When Cr (Im-3m) is measured, the shear modulus is 115.3 GPa (bcc), the Young's modulus is 279 GPa (293 K), the C11 is 350 GPa (bcc, single crystal, 298 K) and the C12 is 67.8 GPa (single crystal, 300 K). We ran r²SCAN on Cr in Im-3m and found that its electronic DOS in a window of about ±0.2 eV centered on the Fermi energy is 0.615 states/eV per atom, its ⟨vF⟩ is 5.641 10⁵ m/s, its Voigt–Reuss–Hill shear modulus is 142.7 GPa, its VRH Young's modulus is 367.1 GPa, its elastic stiffness c11 is 570.1 GPa and its elastic stiffness c12 is 145.1 GPa.

We ran revPBE on an atomically thin sheet of titanium(IV) telluride and found that its electronic DOS in a window of about ±0.2 eV centered on the Fermi energy is 0.468 states/eV per atom.

We ran PBE on Hf3VN4 in Pm-3m (on the lattice of Hf3TiN4) (remark: doubtful) and found that its electronic DOS in a window of about ±0.2 eV centered on the Fermi energy is 0.399 states/eV per atom and its maximum site-projected spin moment is 1.715 μB.

We ran PBE on Co₃NiSiPb in P3m1 (-1% uniaxial strain along [0001]) and found that its electronic DOS in a window of about ±0.2 eV centered on the Fermi energy is 1.191 states/eV per atom, its spin polarization P close to the Fermi level is -45.96 % and its maximum site-projected spin moment is 0.888 μB.

We ran LDA on a sheet of Re2Te3S (on the lattice of W2Te3S) and found that its electronic DOS in a window of about ±0.2 eV centered on the Fermi energy is 0.407 states/eV per atom.

We ran LDA on Y2Hf3C4P in R3m and found that its electronic DOS in a window of about ±0.2 eV centered on the Fermi energy is 0.279 states/eV per atom.

We ran MS2 on cerium monosulfide in Fm3̄m (remark: doubtful) and found that its electronic DOS in a window of about ±0.2 eV centered on the Fermi energy is 2.037 states/eV per atom.

When RuAg2 in Fm-3m is calculated with PBEsol (remark: doubtful), the electronic DOS in a window of about ±0.2 eV centered on the Fermi energy is 0.600 states/eV per atom, the ⟨vF⟩ is 2.345 10⁵ m/s and the spin polarization P close to the Fermi level is -57.92 %.

We ran r²SCAN on BaTaO3 in Pm-3m and found that its electronic DOS in a window of about ±0.2 eV centered on the Fermi energy is 0.233 states/eV per atom, its Voigt–Reuss–Hill shear modulus is 97.12 GPa, its VRH Young's modulus is 250.1 GPa, its elastic stiffness c11 is 368.4 GPa, its elastic stiffness c12 is 109.9 GPa and its elastic stiffness c44 is 80.10 GPa.

We ran vdW-DF-C09 on Sc₂AgSiN₄ in P6̄m2 (on the lattice of Sc2AgGeN4) (remark: doubtful) and found that its electronic DOS in a window of about ±0.2 eV centered on the Fermi energy is 0.173 states/eV per atom.

When ZrWS4 in P-6m2 (+1% biaxial strain in the (0001) plane) is calculated with PBEsol (remark: doubtful: the average over energy may be far from the value at the Fermi level itself, and can even change the other way), the electronic DOS in a window of about ±0.2 eV centered on the Fermi energy is 0.195 states/eV per atom.

When VMoC₂ in P4/mmm is calculated with PBE, the electronic DOS in a window of about ±0.2 eV centered on the Fermi energy is 0.569 states/eV per atom, the ⟨vF⟩ is 5.359 10⁵ m/s, the Voigt–Reuss–Hill shear modulus is 194.3 GPa, the VRH Young's modulus is 484.4 GPa, the elastic stiffness c11 is 570.5 GPa and the elastic stiffness c12 is 232.3 GPa.

When Ni2InSb in Pmn21 (-1.5% uniaxial strain along [001]) is calculated with RPBE, the electronic DOS in a window of about ±0.2 eV centered on the Fermi energy is 0.490 states/eV per atom, the elastic strain energy is 0.677 meV per atom and the uniaxial stress (+ tensile, − compressive) is -0.681 GPa.

We ran LDA on a sheet of CuO (+1.2% uniaxial strain in its plane, at right angles to a shortest lattice vector) and found that its electronic DOS in a window of about ±0.2 eV centered on the Fermi energy is 0.453 states/eV per atom and its 2D uniaxial stress σ (positive in tension) is 1.032 N/m.

When LiMgPtSn in F4̄3m is calculated with vdW-DF-cx, the electronic DOS in a window of about ±0.2 eV centered on the Fermi energy is 0.273 states/eV per atom, the ⟨vF⟩ is 9.682 10⁵ m/s, the Voigt–Reuss–Hill shear modulus is 42.33 GPa, the VRH Young's modulus is 109.5 GPa, the elastic stiffness c11 is 114.7 GPa and the elastic stiffness c12 is 74.96 GPa.

We ran PBEsol on Ru₃Ir in Imm2 (+0.8% biaxial strain in the (100) plane) and found that its electronic DOS in a window of about ±0.2 eV centered on the Fermi energy is 0.804 states/eV per atom, its ⟨vF⟩ is 5.958 10⁵ m/s, its elastic strain energy is 3.988 meV per atom and its mean in-plane stress (negative in compression) is 5.884 GPa.

When Ba₂TaIrO₆ in P4/mmm is calculated with LDA, the electronic DOS in a window of about ±0.2 eV centered on the Fermi energy is 0.286 states/eV per atom.

When TaNiGa₂ in I4/mmm is calculated with PBEsol, the electronic DOS in a window of about ±0.2 eV centered on the Fermi energy is 1.126 states/eV per atom and the ⟨vF⟩ is 2.289 10⁵ m/s.

We ran r²SCAN on tungsten mononitride in P6₃mc and found that its electronic DOS in a window of about ±0.2 eV centered on the Fermi energy is 0.653 states/eV per atom and its ⟨vF⟩ is 4.170 10⁵ m/s.

We ran PBEsol on cubic perovskite BaNbO₃ in Pm3̄m (+1.5% uniaxial strain along [110]) and found that its electronic DOS in a window of about ±0.2 eV centered on the Fermi energy is 0.255 states/eV per atom.

When a sheet of Hf4SSeTe6 (on the lattice of Mo4SSeTe6) is calculated with LDA, the electronic DOS in a window of about ±0.2 eV centered on the Fermi energy is 0.435 states/eV per atom.

When Ag₂SnSi in Pmn2₁ (on the lattice of Pt2SnSi) is calculated with r²SCAN, the electronic DOS in a window of about ±0.2 eV centered on the Fermi energy is 0.330 states/eV per atom.

We ran optB86b-vdW on indium(II) sulfide in Fm3̄m and found that its electronic DOS in a window of about ±0.2 eV centered on the Fermi energy is 0.500 states/eV per atom, its ⟨vF⟩ is 7.611 10⁵ m/s and its ΔE (vs. P63/mmc phase) is 59.15 meV per atom.

When CoPd in P3m1 (no spin) is calculated with PBEsol, the electronic DOS in a window of about ±0.2 eV centered on the Fermi energy is 2.667 states/eV per atom and the energy difference ΔE relative to the calculation started from ferromagnetic (FM) order is 324.7 meV per Co atom.